Simulation summary

Compound & Space group & System & Theory & Remark & Result & observed \\
\hline
ordered Ge$_{0.5}$Si$_{0.5}$O$_2$ & No. 20 & - & DFT (PBEsol) & - & calculated smallest direct gap 4.340 eV & - \\
YScTa2O8 & P2 & - & B3LYP & - & calculated band gap 6.08 eV & - \\
ordered Bi$_2$Se$_{1.5}$Te$_{1.5}$ & No. 8 & silicon at the bismuth position (Si$_{\mathrm{Bi}}$) (site 3 of 4), site fraction 1/12 & HSE06 hybrid DFT & - & calculated gap between filled and empty levels 0.000 eV & - \\
TiCo$_2$Al & No. 123 & - & DFT-LDA & - & density of states within about 0.4 eV of the Fermi level 0.722 states/eV per atom; spin polarisation near the Fermi level 11.63 %; largest spin moment on one atom 0.280 μB & TiCo2Al (Fm-3m): ordered moment 0.35 μB (for Co) \\
BN (boron nitride) & No. 187 & neutral nitrogen-site vacancy (V$_{\mathrm{N}}$) (site 2 of 2), calculated in a cell of 36 atoms & DFT-LDA & - & net spin moment of the cell 0.901 μB; largest spin moment on one atom 0.182 μB & - \\
TaSnSe$_4$ & - & ultrathin sheet & WC & - & density of states within about 0.4 eV of the Fermi level 0.346 states/eV per atom & - \\
ordered Hg$_{0.5}$Zn$_{0.5}$Se$_{0.5}$Te$_{0.5}$ & No. 160 & - & Stillinger-Weber (force field) & without LO-TO splitting & highest zone-center phonon frequency 291 cm⁻¹ & - \\
MoAl$_2$ & No. 65 & (010) face, film 12.1 angstroms in thickness & PW91 & - & work function 4.39 eV & - \\
Cs$_2$PbSnI$_6$ & No. 123 & - & r2SCAN meta-GGA & - & mean electron effective mass 0.12 electron masses & - \\
wurtzite aluminum antimonide & - & (10$\bar{1}$0) face, film 11.4 angstroms in thickness & HSE06@PBE & - & ionization potential 5.15 eV & AlSb (phase not stated): ionisation energy 5.22 eV (photothreshold) \\
NbPt$_2$ & No. 71 & (110) face, film 9.1 angstroms in thickness & DFT-LDA & - & density of states within about 0.2 eV of the Fermi level 0.628 states/eV per atom & - \\
4Ha-niobium diselenide & - & ultrathin sheet, 2 ML & rev-vdW-DF2 & doubtful: the k-mesh, or the interpolation on it, may be too coarse & cleavage energy 0.42 J/m² & - \\
Al3GaP4 & Pm & - & GFN1-xTB (tight binding) & - & elastic Debye temperature 442.0 K & - \\
ZrSiC$_2$ & No. 160 & (11$\bar{2}$0) face, film 9.9 angstroms in thickness & DFT (PBEsol) & - & electron affinity 2.89 eV & - \\
ordered Na$_{0.5}$Li$_{0.5}$H$_2$N & No. 43 & - & PBEsol+D3(BJ) & - & mean electron effective mass 0.45 electron masses & - \\
Pb3S2Se & Immm & (010) surface, 6.0 Å film & r2SCAN+rVV10 & - & ionization potential 4.59 eV & - \\
rock-salt CsCl & Fm-3m & (001) surface, 14.2 Å film & rVV10 & - & electron affinity 1.57 eV & - \\
GaAl$_2$PAs$_2$ & No. 156 & (11$\bar{2}$0) face, film 5.9 angstroms in thickness & HSE06@PBE & - & calculated smallest direct gap 1.106 eV & - \\
alpha-silicon nitride & No. 159 & oxygen at the nitrogen position (O$_{\mathrm{N}}$) (site 1 of 4), site fraction 1/16 & PBE+D3(BJ) & - & net spin moment of the cell 1 μB; largest spin moment on one atom 0.293 μB & - \\
W3MoGeSi7 & Pm & neutral Si vacancy (site 6 of 7), 24-atom cell & LAK & - & density of states within about 0.4 eV of the Fermi level 0.350 states/eV per atom & - \\
ordered Cd$_{0.5}$Hg$_{0.5}$S$_{0.5}$Se$_{0.5}$ & No. 156 & neutral interstitial selenium (Se$_{\mathrm{i}}$), 36-atom supercell, referenced to the pure elements & DFT-LDA & - & formation energy 1.49 eV & - \\
Pt3SSe5 & Cm & sheet, 1 layer & optB86b-vdW & doubtful & electron affinity 4.64 eV & - \\
PtCuAl4 & R-3m & neutral Cu interstitial, 24-atom cell, from the pure elements & optB88-vdW & doubtful: it includes the strain energy of another functional's geometry & formation energy 0.13 eV & - \\
SrCaPb2O6 & I-42m & - & DFT (PBEsol) & doubtful: the gap is so narrow that the bands may be inverted & hole mass (harmonic mean over directions) 0.708 m_e & - \\